Computed values

formula; symmetry; case; functional; volume [Å³/atom]; measured
CuSn2ZnO4; P4mm, #99; at 0.5 GPa; r2SCAN+D3(BJ); 14.0; -
TlSbPF; R3m, #160; -; rev-vdW-DF2; 23.8; -
Pb3Ti2SnO9; P4/mmm; -; r²SCAN; 12.7; -
Al (aluminum); Fm-3m, #225; started as I4/mmm; r2SCAN+rVV10; 15.8; volume 16.41 Å³/atom (diffraction)
Ruddlesden-Popper Sr2ZrO4; I4/mmm; -; revTPSS; 15.6; -
LaScO3; P3m1; -; SevenNet-0 (machine-learned potential); 14.3; LaScO3 (Pnma): volume 13.31 Å³/atom (diffraction)
HfRuCoNi; F-43m; -; PBEsol; 13.7; -
Li2FeCoP2; P-4m2, #115; -; PET-OMat-S (machine-learned potential); 13.2; -
rock-salt SrTe; Fm-3m; -; r²SCAN; 37.6; -
Cu2SSe; P-6m2, #187; -; r2SCAN+rVV10; 15.6; -
Ni2GeSi; Pmc21; -1.2% biaxial strain in the (001) plane; MACE-MPA-0 (machine-learned potential); 12.7; -
Al6AsP2Sb3; Cm, #8; -; PET-OMAD-S (machine-learned potential); 24.9; -